First-principles data

When cubic Fe in Fd3̄m is calculated with PBE+rVV10L, the theoretical band gap is 0.00 eV. In the lab, Fe (Im-3m) shows a band gap of 0 eV (a metal, no gap). When rhombohedral NbTaLi₂O₆ in R3 is calculated with PBE, the theoretical band gap is 3.51 eV.